Q: What does MACE-MPA-0 (machine-learned potential) give for Zr6CN5 (C2/m)?
A: The min. optical phonon freq. at Γ (imag. as negative) is 118.3 cm-1.

Task: estimate the DFT-r2SCAN result for the (100) surface of GeSc2SeTe3 (Imm2) (11.6 Å film).
Answer: ionisation energy 4.91 eV

Task: estimate the PBE+D3(BJ) result for a sheet of As2Se3 (P21/c) (2 layers).
Answer: mean nearest-neighbour distance 2.425 Å, vertical distance between the top and bottom atoms 8.048 Å and mean spacing of neighbouring layers 4.885 Å

Q: What does r2SCAN+rVV10 give for a neutral O vacancy (V_O) (next to 1 Ir and 2 Ti) in TiIrO4 (Cmmm) (24-atom cell)?
A: The electronic DOS in a window of about ±0.4 eV centered on the Fermi energy is 0.408 states/eV per atom.

Q: What does DFT-r2SCAN give for a neutral Si vacancy (V_Si) (next to 5 Si, 3 Ta and 2 W) in TaWSi4 (C2/m) (36-atom cell)?
A: The average outward displacement of the defect's nearest neighbors is 0.016 Å and the maximum change in position of a host atom is 0.085 Å.

Q: What does DFT-PBEsol give for a neutral Ge vacancy (V_Ge) (next to 2 S and 1 Se) in a sheet of ordered GeS0.5Se0.5 (32-atom cell)?
A: The computed widest DOS gap near the Fermi level E_F is 0.973 eV and the computed energy of the lowest unoccupied state relative to the highest occupied state is 0.000 eV.

Q: What does DFT-PBEsol give for Ga4AlIn3P8 (Pm)?
A: The average distance from Al to its 4 nearest neighbors is 2.378 Å and the average distance from In to its 4 nearest neighbors is 2.515 Å.

Task: estimate the PBE+D3 result for the (111) surface of Cu (16.8 Å film).
Answer: electronic DOS in a window of about ±0.2 eV centered on the Fermi energy 0.310 states/eV per atom

Q: What does PET-MAD-S 1.6 (machine-learned potential) give for HfZrTiN3 (Imm2)?
A: The Hill shear modulus is 136.3 GPa, the isotropic Young's modulus in the Voigt–Reuss–Hill (VRH) scheme is 340.1 GPa, the ν_VRH is 0.247, the longitudinal sound speed in the polycrystalline material is 6.754 km s⁻¹, the polycrystalline transverse sound velocity is 3.914 km s⁻¹ and the θ_D from elastic constants is 578.4 K.

Q: What does SCAN give for a neutral Cu vacancy (V_Cu) in SrCuP (P63/mmc) (24-atom cell, from the pure elements) (remark: doubtful: it includes the strain energy of another functional's geometry)?
A: The formation energy is 0.61 eV.

Task: estimate the DFT-PBE result for TaSiC2 (R3m).
Answer: electronic DOS in a window of about ±0.2 eV centered on the Fermi energy 0.370 states/eV per atom and avg. Fermi velocity v_F 3.841 10⁵ m/s

Task: estimate the DFT-r2SCAN result for luzonite-type In0.25Ga0.75As.
Answer: lattice parameter a 5.779 Å, density 5.366 g/cc, mean nearest-neighbour distance 2.488 Å and average distance from Ga to its 4 nearest neighbors 2.472 Å

Q: What does DFT-PBE give for the (100) surface of FeCo2Ni2 (C2/m) (7.1 Å film) (remark: doubtful: it includes the strain energy of another functional's geometry)?
A: The E_surf is 2.83 J m⁻².

Q: What does DFT-PBE give for AgNbO3 (R-3)?
A: The harmonic average of the effective mass of holes over crystal directions is 2.269 mₑ.

Task: estimate the DFT (LDA) result for a substitutional Si impurity at the B site (Si_B) in Al3BSb2As2 (Pmm2) (1 in 4) (remark: doubtful).
Answer: total magnetization of the cell 0.258 Bohr magnetons and largest atomic spin magnetic moment 0.059 Bohr magnetons

Task: estimate the DFT (LDA) result for a nanosheet of 3R-MoSSe (R3m) (2 layers) (remark: doubtful).
Answer: conduction band minimum below the vacuum level 4.96 eV

Task: estimate the DFT (LDA) result for the (110) surface of TiReFeCo (P4mm) (6.2 Å film).
Answer: work function 4.92 eV

Q: What does DFT-HSE06 give for the (11-20) surface of SrCeO3 (P3m1) (3.9 Å film)?
A: The computed direct gap E_g,dir is 3.810 eV.

Q: What does DFT-PBE give for a neutral Si vacancy (V_Si) in NbSiC2 (P63mc) (32-atom cell) (remark: doubtful: the average over energy may be far from the value at the Fermi level itself, and can even change the other way)?
A: The electronic DOS in a window of about ±0.4 eV centered on the Fermi energy is 0.387 states/eV per atom.

Task: estimate the DFT-PBEsol result for the (001) surface of rutile TiO2 (P42/mnm) (5.9 Å film).
Answer: ionisation energy 6.86 eV
Experimentally, it has an ionisation energy of 7.36 eV (single crystal, (001) face, photoelectron spectroscopy).

Task: estimate the DFT-PBEsol result for the (110) surface of VTaC2 (P4/mmm) (10.9 Å film).
Answer: electronic DOS in a window of about ±0.2 eV centered on the Fermi energy 0.553 states/eV per atom

Task: estimate the SevenNet-l3i5 (machine-learned potential) result for Bi substituting for Sn in La2CaSnO6 (R-3) (1 in 4).
Answer: substitution energy E_sub 2.72 eV

Task: estimate the PW91 result for the (110) surface of NbP (I41md) (4.7 Å film) (remark: doubtful: it includes the strain energy of another functional's geometry).
Answer: E_surf 1.97 J m⁻²

Task: estimate the DFT (LDA) result for the (110) surface of zinc-blende CuCl (F-43m) (9.6 Å film) (remark: doubtful: it includes the strain energy of another functional's geometry).
Answer: E_surf 0.17 J m⁻²

Task: estimate the r2SCAN+rVV10 result for a substitutional Pt impurity at the Cu site (Pt_Cu) (site 2 of 2) in Ti3Cu2Al2 (I4mm) (25% Pt).
Answer: electronic DOS in a window of about ±0.4 eV centered on the Fermi energy 0.677 states/eV per atom

Q: What does DFT-HSE06 give for ordered LiZnAs0.5P0.5 (P-4m2) (remark: doubtful: it includes the strain energy of another functional's geometry)?
A: The mixing energy relative to LiZnP and LiZnAs in the F-43m structure is 4.479 meV atom⁻¹.

Task: estimate the DFT-PBEsol result for a nanosheet of BiSb3SeTe5.
Answer: computed widest DOS gap near the Fermi level E_F 0.580 eV and computed energy of the lowest unoccupied state relative to the highest occupied state 0.580 eV

Task: estimate the DFT-PBE result for neutral antisite Fe on the Hf sublattice (Fe_Hf) in C15 HfFe2 (24-atom cell).
Answer: average outward displacement of the defect's nearest neighbors -0.031 Å and maximum change in position of a host atom 0.121 Å

Q: What does DFT-PBE give for a sheet of Ga6TeS2Se3?
A: The mean nearest-neighbour distance is 2.462 Å, the vertical distance between the top and bottom atoms is 5.072 Å, the lattice parameter a is 6.595 Å, the average distance from Te to its 3 nearest neighbors is 2.681 Å and the average distance from S to its 3 nearest neighbors is 2.389 Å.

Q: What does DFT-PBE give for the (11-20) surface of Al3AsSb2 (P3m1) (6.4 Å film)?
A: The ionisation energy is 4.89 eV.

Task: estimate the DFT-r2SCAN result for a neutral Y self-interstitial (Y_i) in LaY3N4 (Cmmm) (32-atom cell).
Answer: computed widest DOS gap near the Fermi level E_F 0.579 eV and computed energy of the lowest unoccupied state relative to the highest occupied state 0.000 eV

Q: What does DFT (LDA) give for a (100) film of NiSi (about 8 Å thick, with Al for the outermost Si)?
A: The electronic DOS in a window of about ±0.2 eV centered on the Fermi energy is 0.483 states/eV per atom.